Calculated properties

Task: estimate the r2SCAN result for Cd₄P₅I (space group I4̄, #82).
Answer: net spin moment 0.0 μB per atom

Q: What does r2SCAN give for Mg₃Ag₁₂Cd₃Al₂ (space group R3̄m, #166)?
A: The net spin moment is 0.0 μB per atom.

Q: What does r2SCAN give for Li₂ReO₃ (space group R3̄c, #167)?
A: The net spin moment is 0.0 μB per atom.

Q: What does HSE06 give for LiBeAs (space group P4/nmm, #129)?
A: The net spin moment is 0.0 μB per atom.

Q: What does r2SCAN give for TiNb₂Sn (space group P4₂/mmc, #131)?
A: The net spin moment is 0.3 μB per atom.

Q: What does r2SCAN+U give for NiTiO3 (space group R3c)?
A: The net spin moment is 0.0 μB per atom.
Measurements on NiTiO3 (R-3) find a saturation moment per atom of 0.446 μB (in a saturating field, 1.5 K, pulsed-field magnetisation).

Q: What does r2SCAN give for TlAuTe (space group P2₁3, #198)?
A: The net spin moment is 0.0 μB per atom.

Task: estimate the r2SCAN+rVV10 result for Ba₂PtH₄ (space group P6̄m2, #187).
Answer: net spin moment 0.0 μB per atom

Q: What does r2SCAN give for VAsP (space group C2/m)?
A: The net spin moment is 0.0 μB per atom.

Q: What does PBEsol give for Rh2SiP (space group P21/m)?
A: The net spin moment is 0.0 μB per atom.

Task: estimate the r2SCAN+rVV10 result for inverse perovskite LiSrF₃.
Answer: net spin moment 0.0 μB per atom

Task: estimate the r2SCAN result for YTiO3F (space group C2/m).
Answer: net spin moment 0.0 μB per atom

Task: estimate the r2SCAN result for TlCu2Te2 (space group I4/mmm).
Answer: net spin moment 0.0 μB per atom

Task: estimate the LDA result for ScNi (space group Cmcm, #63).
Answer: net spin moment 0.0 μB per atom

Q: What does r2SCAN+rVV10 give for Zn(OH)F (space group R3m)?
A: The net spin moment is 0.0 μB per atom.

Task: estimate the r2SCAN result for Ta₂V₃Ga (space group Cm, #8) (remark: the magnetic order is undecided).
Answer: net spin moment 0.0 μB per atom

Q: What does r2SCAN give for RbLiWO₄ (space group Pc, #7)?
A: The net spin moment is 0.0 μB per atom.

Task: estimate the r2SCAN result for sodium cyanide phase III.
Answer: net spin moment 0.0 μB per atom

Q: What does r2SCAN give for Y2Ru2Te (space group R-3m)?
A: The net spin moment is 0.0 μB per atom.

Task: estimate the r2SCAN result for ScRhH₄ (space group Cmcm, #63).
Answer: net spin moment 0.0 μB per atom

Task: estimate the r2SCAN+rVV10 result for Zn₄Sb₂S₇ (space group Imm2, #44).
Answer: net spin moment 0.0 μB per atom

Task: estimate the r2SCAN result for Hf₃ZrO₄Se₄ (space group R3, #146).
Answer: net spin moment 0.0 μB per atom

Task: estimate the r2SCAN result for Ag3Cl4 (space group Pm-3m).
Answer: net spin moment 0.0 μB per atom

Q: What does r2SCAN give for LaVMnB₆ (space group Imm2, #44)?
A: The net spin moment is 0.3 μB per atom.